compound; symmetry; case; method; remark; result; measured
NbTaN2; P3m1; -; r²SCAN; -; "lattice parameter a 3.157 angstrom; c 6.045 angstrom; mass per unit volume 9.604 g cm⁻³; mean nearest-neighbour distance 1.972 angstrom"; -
mercurous oxide (Hg2O); Pn-3m; using the Ag2O cell parameters; PBE; "doubtful; without LO-TO splitting"; highest-frequency Γ mode without LO–TO splitting 496 cm-1; -
Li2GeWO6; R-3; (10-10) in-plane biaxial strain of +1.2%; LDA; -; calculated lowest direct band-gap energy E_dir 2.977 eV; -
InTlP2; R3m; (11-20) in-plane biaxial strain of +2%; MACE-MPA-0+D3(BJ) (machine-learned potential); -; "ΔE vs. the undeformed cell 6.606 meV/atom; mean biaxial stress (tension positive) 2.007 GPa"; -
Ga2B4N3P3; Cm; -; PBEsol; -; calculated VBM–CBM gap 0.00 eV; -
Co6MoNb; P4/mmm; -; PBEsol; -; calculated VBM–CBM gap 0.00 eV; -
CeLaBr6; P-6; +3% strain applied along the [0001] axis; HSE06; -; net spin moment 0.12 μ_B/atom; -
As2Se3; -; sheet, +2.4% uniaxial strain along a shortest lattice vector, other dimensions held; PBEsol; -; "ΔE vs. the undeformed cell 3.781 meV/atom; uniaxial stress (tension positive) 1.482 N/m"; -
barium disulfide (BaS2); C2/c; -; PBE; -; "lattice parameter a 9.325 angstrom; unit cell dimension b 4.823 angstrom; c 9.099 angstrom; mass per unit volume 3.697 g cm⁻³; mean nearest-neighbour distance 2.480 angstrom; angle β between the conventional lattice vectors a and c 117.8 °"; a = 9.299, b = 4.736, c = 8.993 Å (diffraction, on the paper's own axes), density 3.84 g/cm³ (YbS2 type, single crystal, X-ray density, X-ray diffraction)
Sn3GeSSe2Te; -; sheet; r²SCAN; doubtful; VBM depth below vacuum 4.78 eV; -
lanthanum orthotantalate (LaTaO4); Cmc21; -; HSE06@PBE; -; calculated VBM–CBM gap 5.28 eV; -
Ge3Si5; P3m1; (0001) in-plane biaxial strain of -2%; PBE; -; "lattice parameter a 3.848 angstrom; c 13.06 angstrom; mass per unit volume 3.553 g cm⁻³; mean nearest-neighbour distance 2.378 angstrom; minimum first-shell distance around Ge 2.382 angstrom; maximum distance from Ge to its first-shell neighbors 2.437 angstrom"; -
D022 niobium trialuminide; I4/mmm; -; rSCAN; -; density of electronic states g(E) within roughly 0.2 eV on either side of the Fermi level 0.114 states/eV per atom; -
PbGeSiS6; P2; -; PBE; doubtful; mean atomic volume 32.6 Å³ per atom; -
NaCl-type scandium monoarsenide; -; -; PBEsol; -; "ν_VRH 0.241; isotropic aggregate VP 5.860 km/s; transverse elastic wave velocity in the polycrystal 3.422 km/s; ΘD (elastic) 417.1 K"; -
ScGaAl2O6; R32; R32 order with 75% unlike pairs; SevenNet-l3i5 (machine-learned potential); -; "transverse elastic wave velocity in the polycrystal 4.657 km/s; ΘD (elastic) 722.2 K"; -